DFT results

[PET-OMat-S+D3(BJ) (machine-learned potential)] AgZn₂GaSe₄ [I4̄2m, #121], uniaxially strained by +2.4% along [110]: volume = 23.8 Å³/atom
[DD-RSH-CAM] Ga₅PAs₄ [I4̄m2, #119], (001) plane strained biaxially by +1.6%, remaining dimensions unchanged: calculated band gap = 1.23 eV; vs observed: GaP0.2As0.8 (alloy, F-43m): band gap 1.67 eV (polycrystal, 1e+17 carriers per cm³, 300 K, direct, electroreflectance)
[DFT (LDA)] MnNb [Pm3̄m, #221]: volume = 13.7 Å³/atom
[PET-MAD-S 1.6 (machine-learned potential)] TlPN2 [Fd-3m] (remark: without LO-TO splitting): highest zone-center phonon frequency = 1265 cm-1
[DFT-HSE06] PbTiF₆ [Fm3̄m, #225], uniaxially strained by +3% along [001]: calculated smallest direct gap = 5.580 eV
[PET-MAD-S 1.6 (machine-learned potential)] Be₂CuGaS₄ [I4̄2m, #121]: shear modulus (Hill average) = 47.82 GPa, Young's modulus (Hill average) = 121.6 GPa, elastic constant C11 = 129.2 GPa, elastic constant C12 = 65.38 GPa, elastic constant C13 = 69.21 GPa, elastic constant C33 = 133.2 GPa
[PET-OMAD-S (machine-learned potential)] ZnCd₄In₂S₈ [I4̄m2, #119]: elastic Debye temperature = 233.9 K
[DFT-r2SCAN] Cd₄SnS₄Te [R3m, #160] (remark: without LO-TO splitting): highest zone-center phonon frequency = 256 cm-1
[evGW0@r2SCAN] CdSnGeZnO₄ [Pm, #6]: calculated smallest direct gap = 1.948 eV
[DFT-r2SCAN] Mg₄ClF₇ [Pm, #6]: static dielectric constant = 4.2
[SevenNet-0 (machine-learned potential)] Tl₃Cd₂Cl₇ [I4/mmm, #139] (remark: without LO-TO splitting): highest zone-center phonon frequency = 218 cm-1
[HISS] ScRu2Ga [Fm-3m], on the lattice of ScCu2Ga: density of states within about 0.2 eV of the Fermi level = 0.669 states/eV per atom, mean Fermi velocity = 5.524 10⁵ m/s
[DFT-HSE06] In₂GaP₂Sb [P3m1, #156]: elastic Debye temperature = 276.7 K
[DFT-r2SCAN] MgFeO₂ [P4/mmm, #123] (remark: doubtful: the run may have ended in a false, metastable or unconverged electronic or spin state): formation energy = -2.04 eV/atom
[evGW@r2SCAN] CaCd₂Ga₂N₄ [Cm, #8]: calculated smallest direct gap = 0.971 eV
[GW (G₀W₀@r2SCAN)] Cu₂InAlS₄ [I4̄2m, #121], same cell size and shape as Cu₂GaAlS₄: calculated smallest direct gap = 1.605 eV
[DFT (LDA)] MnCo₂Sn [Fm3̄m, #225], (001) in-plane biaxial strain of -1.5%: volume = 12.4 Å³/atom; vs observed: unstrained MnCo2Sn (Fm-3m): volume 13.57 Å³/atom (diffraction)
[r2SCAN+rVV10] IrRu₃ [Pm3̄m, #221]: density of states within about 0.2 eV of the Fermi level = 0.906 states/eV per atom, mean Fermi velocity = 6.512 10⁵ m/s, Drude plasma energy (mean over directions) = 9.793 eV, resistivity times mean free path, ρλ (mean over directions) = 4.258 10⁻¹⁶ Ω m²
[DFT (LDA)] KNaZnTe2 [I-4m2]: volume = 28.6 Å³/atom
[DFT-PBEsol] Cd₄As₃P₅ [P2, #3]: mean electron effective mass = 0.26 m_e
[r2SCAN+rVV10] Pt3C [R-3c]: formation energy = 0.37 eV/atom
[DFT-PBEsol] Li₃AgTe [P6₃/m, #176]: formation energy = -0.45 eV/atom
[MACE-MPA-0 (machine-learned potential)] TiZrCGe [P6̄m2, #187]: volume = 14.9 Å³/atom
[DFT-HSE06] HfZrTiN₃ [C2, #5]: density of states within about 0.4 eV of the Fermi level = 0.317 states/eV per atom
[HISS] ScPtAg [I4mm, #107]: density of states within about 0.2 eV of the Fermi level = 0.421 states/eV per atom, mean Fermi velocity = 5.754 10⁵ m/s
[DFT-PBEsol] In₂NP [P3m1, #156]: lowest optical phonon at the zone centre (negative if imaginary) = 30.42 cm⁻¹
[DFT-PBEsol] Mg₃Pt₂Au [P4/mmm, #123]: density of states within about 0.4 eV of the Fermi level = 0.251 states/eV per atom
[DFT-PBEsol] Hf₂Zr₃Rh [R3̄m, #166] (remark: without LO-TO splitting): highest zone-center phonon frequency = 277 cm-1
[DFT-r2SCAN] Ti₆CN₅ [P6̄m2, #187]: formation energy = -1.38 eV/atom
[DFT-r2SCAN] CsBrCl₂ [R3̄m, #166]: static dielectric constant = 7.4
[r2SCAN+D3(BJ)] In₃ScO₆ [R3̄, #148]: static dielectric constant = 13.1
[rVV10] HfZrS2Te2 [Cm], -1% biaxial strain in the (100) plane: lowest optical phonon at the zone centre (negative if imaginary) = 61.28 cm⁻¹